Crystal  Symmetry  Case  Theory  Remark  Result  expt.
beta-CrPO4  Cmcm  spins alternating (001) planes  PBEsol  -  maximum local spin moment 2.746 Bohr magnetons; energy difference ΔE relative to the ferromagnetically initialised solution -29.17 meV per Cr atom  CrPO4 (Cmcm): ordered moment 2.55 μB (for Cr, 5 K, powder neutron diffraction)
NaLaNiCuAs2  P-6m2  +1.6% biaxial strain in the (0001) plane, other dimensions held  PET-OMat-S (machine-learned potential)  -  strain energy per atom 6.058 meV/atom; mean in-plane normal stress in the tension-positive convention 2.821 GPa  -
C₆Cl₃F₃  C2/c, monoclinic  -  r²SCAN+D3(BJ)  -  ρ_calc 2.151 g cm⁻³; mean nearest-neighbour (NN) spacing 1.444 angstrom; length of lattice vector b 13.02 angstrom; lattice parameter β (conventional cell) 120.4 °; first-shell ⟨d⟩ at the Cl site 1.702 angstrom  -
WCrPd4  P4/mmm  -  PET-OMat-S (machine-learned potential)  not the ground state  G_VRH 77.18 GPa; aggregate Young's modulus Y (VRH) 199.0 GPa; elastic modulus C11 298.2 GPa; elastic modulus C12 32.54 GPa; elastic modulus C13 128.3 GPa; elastic modulus C33 247.7 GPa  -
Al₂HfNi₂Pd₂Ti  Pmn2₁, orthorhombic  under biaxial strain of -1% in the (001) plane  PBEsol  -  near-Fermi-level density of states (DOS, window half-width ≈ 0.4 eV) 0.673 states/eV per atom; strain energy per atom 1.178 meV/atom; mean in-plane normal stress in the tension-positive convention -1.036 GPa  -
Br₅IMg₂Mn  Cm, monoclinic  ferromagnetic (001) sheets with alternating magnetization  rVV10  -  atomic volume 28 Å³ per atom  -
MoSn3S4Se4  P3m1  -  PBEsol+DMFT  -  largest persistent d-electron local moment in the paramagnet 1.317 Bohr magnetons; largest equal-time local magnetic moment of any d shell 2.199 Bohr magnetons; quasiparticle mass enhancement 1/Z 1.949  -
Bi₂NaO₆Ru  R3, rhombohedral  -  SevenNet-l3i5 (machine-learned potential)  -  B_0 62 GPa  -
LiCuZnHfS4  P222  -2% uniaxial strain along [010]  TPSS  -  CBM effective mass 0.51 m₀  -
GaNi₃  Fm3̄m, cubic  -  LDA  -  calculated band gap 0.0 eV  GaNi3 (Cu3Au type, Pm-3m): band gap 0 eV (a metal, no gap)
SrTe₄YZn₂  P2/m, monoclinic  -  HSE06  -  calculated band gap 0.0 eV  -
GaS  R-3m  at 1 GPa  PBEsol+D3  -  calculated lowest direct band-gap energy E_dir 1.546 eV  GaS (3-layer polytype, R-3m): band gap 2.55 eV (film, room-temperature photoluminescence)
CoNiRu₆  Cmmm, orthorhombic  -  PET-OMat-S (machine-learned potential)  without LO-TO splitting  highest Γ-point phonon frequency 241 cm-1  -
Ge6Se5Te  C2/m  -1.5% uniaxial strain along [100]  r²SCAN  -  longest Se–neighbour distance in the first coordination sphere 3.259 angstrom; average transverse strain 0.446 %  -
HMgPRa  P3m1, trigonal  -  PET-MAD-S 1.6 (machine-learned potential)  -  lowest optical-branch frequency at the BZ center (negative for an imaginary mode) 102.5 cm-1  -
Hg₃MgSSeTe₂  Cm, monoclinic  -  BLYP  -  calculated band gap 0.0 eV  -
HfZr2TiO8  C222  -  LDA  -  atomic volume 13 Å³ per atom  -
Br₆CdCrK  P312, trigonal  under biaxial strain of +0.5% in the (0001) plane  PBEsol  -  atomic volume 32 Å³ per atom  -
Br₂CoCuI₂  P1, triclinic  -  MACE-MPA-0 (machine-learned potential)  -  B_0 6 GPa  -
PbCrF6  I4/m  -  MACE-MPA-0 (machine-learned potential)  doubtful  atomic volume 21 Å³ per atom  -
Hf₄InPd₄Sb₂Tl  I4̄, tetragonal  -  PET-OMat-S+D3(BJ) (machine-learned potential)  without LO-TO splitting  highest Γ-point phonon frequency 203 cm-1  -
FeIr₂  P3̄m1, trigonal  uud state  HSE06  -  near-Fermi-level density of states (DOS, window half-width ≈ 0.4 eV) 0.606 states/eV per atom; spin polarization around the Fermi energy -4.86 %; maximum local spin moment 3.399 Bohr magnetons  -
CoIr₂Sc  P4/mmm, tetragonal  -  vdW-DF2  -  near-Fermi-level density of states (DOS, window half-width ≈ 0.2 eV) 1.272 states/eV per atom; mean Fermi velocity ⟨v_F⟩ 3.087 10⁵ m/s; spin polarization around the Fermi energy -19.84 %; maximum local spin moment 0.534 Bohr magnetons  -
Ag₈CuSb₃  P3m1, trigonal  -  PBEsol  doubtful  near-Fermi-level density of states (DOS, window half-width ≈ 0.4 eV) 0.351 states/eV per atom  -